{"compound": "Rb3Sb (rubidium antimonide)", "space_group": "Fm-3m, #225", "system": "under 2 GPa", "method": "PBE+D3", "theoretical energy gap [eV]": 0.9, "measured": "Rb3Sb (cubic, Li3Bi type, Fm-3m): band gap 1.0 eV (p-type)"}
{"compound": "C40 NbSi2", "space_group": "P6422", "system": "+1.5% uniaxial strain along [1-100]", "method": "revPBE", "theoretical energy gap [eV]": 0.0, "measured": "unstrained NbSi2 (P6222): band gap 0 eV (a metal, no gap)"}
{"compound": "ordered In0.5Al0.5Sb", "space_group": "P3m1, #156", "system": "biaxial ε_∥ = +1%, (0001) plane", "method": "GW (G₀W₀@PBE)", "theoretical energy gap [eV]": 0.9}
{"compound": "O5 Sn1 W1", "space_group": "I4mm, #107", "system": "cell parameters taken from TiWO5", "method": "LAK", "theoretical energy gap [eV]": 2.9}
{"compound": "Ge2 Si3 Sn1", "space_group": "Imm2, #44", "method": "PBEsol", "remark": "doubtful: the gap is so narrow that the bands may be crossed or inverted", "theoretical energy gap [eV]": 0.1}
{"compound": "La1 Lu1 O8 Ta2", "space_group": "P2, #3", "method": "PBE", "theoretical energy gap [eV]": 4.0}
{"compound": "wurtzite Si0.5Ge0.5", "method": "vdW-DF-C09", "theoretical energy gap [eV]": 0.4, "measured": "Si0.5Ge0.5 (alloy, amorphous): optical gap 1.45 eV (film, hydrogenated a-Si,Ge:H, about 50 at.% Ge, glow discharge, Tauc plot)"}
{"compound": "InNbO4 (indium niobate)", "space_group": "Cmmm, #65", "system": "biaxial ε_∥ = +3.6%, (010) plane", "method": "GW (G₀W₀@PBEsol)", "theoretical energy gap [eV]": 3.1}
{"compound": "WS3 (tungsten trisulphide)", "space_group": "P4/ncc, #130", "method": "HSE06", "theoretical energy gap [eV]": 1.5}
{"compound": "TiNbGe2", "space_group": "R-3m", "method": "PBEsol", "theoretical energy gap [eV]": 0.0}
{"compound": "TaHfCN", "space_group": "R3m", "system": "on the lattice of TaNbCN", "method": "PBEsol", "theoretical energy gap [eV]": 0.0}
{"compound": "O4 Sn3 Zn1", "space_group": "P4mm, #99", "method": "PBE+D3(BJ)", "theoretical energy gap [eV]": 0.5}
{"compound": "Mg3Zn3Al4N8", "space_group": "C2", "system": "+1.5% uniaxial strain along [010]", "method": "HSE06@PBE", "theoretical energy gap [eV]": 3.1}
{"compound": "CsCrBr3 (cesium chromium tribromide)", "space_group": "C2/m, #12", "system": "cell parameters taken from CsCrCl3", "method": "PBEsol", "theoretical energy gap [eV]": 0.0}
{"compound": "21R-SiC", "space_group": "R3m", "system": "+2% biaxial strain in the (0001) plane", "method": "RPBE", "theoretical energy gap [eV]": 1.8, "measured": "unstrained SiC (21R, R3m): band gap 2.86 eV (exciton energy gap, at 4.2 or 6 K)"}
{"compound": "Ge6 Si5 Sn1", "space_group": "Cm, #8", "method": "GFN1-xTB (tight binding)", "theoretical energy gap [eV]": 0.3}
{"compound": "InS (indium monosulfide)", "space_group": "C2/m, #12", "system": "biaxial ε_∥ = +2%, (010) plane", "method": "HSE06", "theoretical energy gap [eV]": 1.3, "measured": "unstrained InS (β, orthorhombic, Pnnm): band gap 2.07 eV (indirect)"}
{"compound": "rutile-type zirconium oxide", "method": "PBE0", "theoretical energy gap [eV]": 6.0, "measured": "ZrO2 (phase not stated): band gap 5.8 eV (indirect)"}
{"compound": "Be4 Ga1 Re1", "space_group": "F-43m, #216", "method": "vdW-DF", "theoretical energy gap [eV]": 0.0}
{"compound": "Janus MoSSe", "system": "cell parameters taken from GeSSe", "method": "LDA", "theoretical energy gap [eV]": 0.0, "measured": "MoSSe (Janus 1H monolayer, P3m1): optical gap 1.75 eV (monolayer, 77 K, photoluminescence)"}
{"compound": "ScAlO3 (scandium aluminate)", "space_group": "R3c, #161", "method": "PBEsol", "theoretical energy gap [eV]": 4.7}
{"compound": "ordered Ge0.25Si0.75O2", "space_group": "P2/m, #10", "system": "biaxial ε_∥ = +1%, (010) plane", "method": "PBE", "theoretical energy gap [eV]": 3.8}
{"compound": "Mo1 O8 Ta2 V1", "space_group": "Cm, #8", "system": "biaxial ε_∥ = -0.5%, (001) plane", "method": "revPBE", "theoretical energy gap [eV]": 0.0}
{"compound": "Cd2 Mg1 S2 Se1", "space_group": "P3m1, #156", "method": "revPBE", "theoretical energy gap [eV]": 1.3}
{"compound": "Hg3 In1 Na8 Pb4", "space_group": "P-6m2, #187", "system": "biaxial ε_∥ = -1.5%, (0001) plane", "method": "LDA", "theoretical energy gap [eV]": 0.0}
{"compound": "ordered Sn0.5Si0.5O2", "space_group": "Cmmm, #65", "system": "biaxial ε_∥ = +1.5%, (001) plane", "method": "GW (G₀W₀@PBE)", "theoretical energy gap [eV]": 3.8}
{"compound": "B2 MnPd", "system": "biaxial ε_∥ = +1.5%, (001) plane", "method": "PBEsol", "theoretical energy gap [eV]": 0.0, "measured": "unstrained MnPd (P4/mmm): band gap 0 eV (metallic, no gap)"}
{"compound": "rock-salt LaN", "space_group": "Fm-3m", "system": "+1.5% shear strain between [110] and [001]", "method": "HSEsol", "theoretical energy gap [eV]": 0.7}
{"compound": "Ba2PbGeF12", "space_group": "C2/m", "system": "-4.5% uniaxial strain along [010], other dimensions held", "method": "HSE06@PBE", "theoretical energy gap [eV]": 5.6}
{"compound": "Al1 Ga1 In1 N3", "space_group": "Cm, #8", "system": "-1.5% biaxial strain parallel to (001), zero out-of-plane strain", "method": "PBE0@PBE", "theoretical energy gap [eV]": 3.3}
{"compound": "ferroelectric lithium tantalate", "space_group": "R3c, #161", "method": "HSE06@PBE", "theoretical energy gap [eV]": 5.7, "measured": "band gap 4.7 eV"}
{"compound": "Pt3Ge", "space_group": "C2/m", "method": "r2SCAN", "theoretical energy gap [eV]": 0.0}